Task: estimate the PET-OMat-S (machine-learned potential) result for ZrTi2GeO8 (P2, No. 3) (-1.5% uniaxial strain along [010]).
Answer: energy relative to the unstrained cell 1.335 meV/atom and uniaxial stress, positive in tension -2.250 GPa

Task: estimate the PBE result for Fe7Ge4 (P-6m2) (+0.5% biaxial strain in the (11-20) plane).
Answer: strain normal to the (11-20) plane -0.423 %

Task: estimate the MACE-MPA-0 (machine-learned potential) result for RhFeCoSi (F-43m).
Answer: volume 12.2 Å³/atom

Task: estimate the PBE result for pyrochlore lanthanum dititanate (Fd-3m, No. 227).
Answer: electron effective mass 0.88 m_e

Task: estimate the PBEsol result for rhombohedral BiFeO3 (R3c) (+3.6% biaxial strain in the (0001) plane).
Answer: hole mass (harmonic mean over directions) 4.558 m_e, largest spin moment on one atom 3.501 μB, energy relative to the unstrained cell 28.79 meV/atom and mean in-plane stress, positive in tension 10.17 GPa
Experimentally, unstrained BiFeO3 (R3c) has an ordered moment of 3.75 μB (for Fe).

Task: estimate the PBE+D3(BJ) result for Nb2SSe2Te (P3m1, No. 156) (on the lattice of Mo2SSe2Te).
Answer: mean distance to the nearest neighbour 2.566 Å and mean distance from the Nb site to its 6 nearest neighbours 2.597 Å

Q: What does PBEsol give for Ni4AgCuSn2 (R-3m, No. 166)?
A: The volume is 13.5 Å³/atom.

Q: What does PBEsol give for Fe3Co2Mn (P-3m1, No. 164) (+1% biaxial strain in the (0001) plane)?
A: The density of states within about 0.2 eV of the Fermi level is 0.977 states/eV per atom, the spin polarisation near the Fermi level is 30.86 %, the largest spin moment on one atom is 2.554 μB, the energy relative to the unstrained cell is 2.743 meV/atom and the mean in-plane stress, positive in tension is 4.077 GPa.

Q: What does PBEsol give for Ba2SnTiO6 (P4/mmm, No. 123)?
A: The density is 6.659 g/cm³, the mean distance to the nearest neighbour is 2.166 Å, the lattice constant a is 4.068 Å, the lattice constant c is 8.098 Å and the mean distance from the Ba site to its 12 nearest neighbours is 2.872 Å.

Task: estimate the MACE-MPA-0 (machine-learned potential) result for ThC (thorium(IV) carbide) (Fm-3m, No. 225) (on the lattice of ThN).
Answer: shear modulus (Hill average) 63.63 GPa, Young's modulus (Hill average) 172.0 GPa, elastic constant C11 316.2 GPa, elastic constant C12 131.4 GPa, elastic constant C44 49.37 GPa and Poisson's ratio (Hill average) 0.351

Q: What does r2SCAN give for cubic BaTiO3 (Pm-3m)?
A: The volume is 12.8 Å³/atom.
In experiments on BaTiO3 (Pm-3m), the volume is 12.86 Å³/atom (diffraction).

Task: estimate the MACE-MPA-0 (machine-learned potential) result for SnClF (stannous chlorofluoride) (P63/mmc, No. 194).
Answer: volume 32.0 Å³/atom
Experimentally, SnClF (Pnma) has a volume of 22.59 Å³/atom (diffraction).

Task: estimate the LDA result for YSc2Al3N6 (C2/m, No. 12) (+2% biaxial strain in the (001) plane).
Answer: electron effective mass 0.36 m_e

Task: estimate the PBE+D3(BJ) result for CdTe (P3m1).
Answer: density 5.110 g/cm³, mean distance to the nearest neighbour 2.768 Å, lattice constant a 4.573 Å, lattice constant c 4.307 Å and shortest distance from Cd to another atom 2.768 Å
In experiments on CdTe (cubic, F-43m), the density is 5.85 g/cm³.

Q: What does GFN1-xTB (tight binding) give for wurtzite carborundum (+1.5% biaxial strain in the (0001) plane)?
A: The calculated band gap is 2.84 eV.
Experiment gives unstrained SiC (2H, P63mc) a band gap of 3.2 eV.

Q: What does SevenNet-0 (machine-learned potential) give for Pb2HfTiO6 (Fm-3m)?
A: The longitudinal speed of sound in a polycrystal is 5.194 km/s, the transverse speed of sound in a polycrystal is 2.517 km/s and the elastic Debye temperature is 354.6 K.

Q: What does PBEsol give for α-Si3N4 (P31c)?
A: The electron effective mass is 0.69 m_e.
When Si3N4 (amorphous) is measured, the electron mass is 0.5 m_e (film, approximate value).

Q: What does PBE+D3(BJ) give for α-zirconium nitride iodide (remark: without LO-TO splitting)?
A: The highest zone-center phonon is 628 cm-1.

Task: estimate the PBE result for Zr3Fe2SiP2 (Cmcm, No. 63).
Answer: magnetic moment 0.01 μB/atom

Task: estimate the PBEsol result for RuCoCu4Al6 (P2/m) (at 3 GPa).
Answer: longest distance from Al to its first shell of neighbours 3.127 Å and change in volume -2.132 %

Task: estimate the AM05 result for LiTaO3 (Cmcm).
Answer: volume 14.2 Å³/atom
When LiTaO3 (R3c) is measured, the volume is 10.56 Å³/atom (diffraction).

Task: estimate the PBE result for HfTiV2O8 (Cmm2, No. 35) (+2.4% uniaxial strain along [100]).
Answer: magnetic moment 0.17 μB/atom

Q: What does AM05 give for CaPd2Ge2 (I4/mmm, No. 139)?
A: The volume is 18.6 Å³/atom.

Task: estimate the Tersoff (force field) result for CSi7 (Cm, No. 8) (+1.5% biaxial strain in the (001) plane).
Answer: volume 17.3 Å³/atom

Task: estimate the LDA result for Ti3PtSi4 (Pm, No. 6) (-0.8% biaxial strain in the (001) plane).
Answer: density of states within about 0.2 eV of the Fermi level 0.625 states/eV per atom

Task: estimate the LDA result for Ag6InSn (P4/mmm) (+3% biaxial strain in the (001) plane, other dimensions held).
Answer: mean in-plane stress, positive in tension 6.356 GPa

Task: estimate the HSE06@PBE result for cubic hafnium(IV) oxide.
Answer: calculated smallest direct gap 5.627 eV
Experimentally, HfO2 (monoclinic, P21/c) has a smallest direct gap of 5.61 eV (powder, 300 K, diffuse reflectance).

Q: What does PBEsol give for umangite (Cu3Se2) (+0.75% biaxial strain in the (001) plane)?
A: The volume is 17.0 Å³/atom.
As measured, unstrained Cu3Se2 (P-421m) has a volume of 17.54 Å³/atom (diffraction).

Q: What does PET-MAD-S 1.6 (machine-learned potential) give for Ti2W5 (Fmmm, No. 69)?
A: The formation energy is -0.05 eV/atom.

Q: What does PBE give for LiTiPt2 (Fm-3m, No. 225)?
A: The volume is 14.6 Å³/atom.

Task: estimate the PBE result for Sc2CaZrO6 (R3, No. 146).
Answer: density 4.112 g/cm³, mean distance to the nearest neighbour 2.095 Å, lattice constant a 5.513 Å, lattice constant c 14.60 Å and mean distance from the Zr site to its 6 nearest neighbours 2.132 Å

Task: estimate the PBEsol result for AgAu2Sn (Pmm2, No. 25) (+3.6% uniaxial strain along [010], other dimensions held) (remark: doubtful: the k-mesh, or the interpolation on it, may be too coarse).
Answer: energy relative to the unstrained cell 9.838 meV/atom and uniaxial stress, positive in tension 4.253 GPa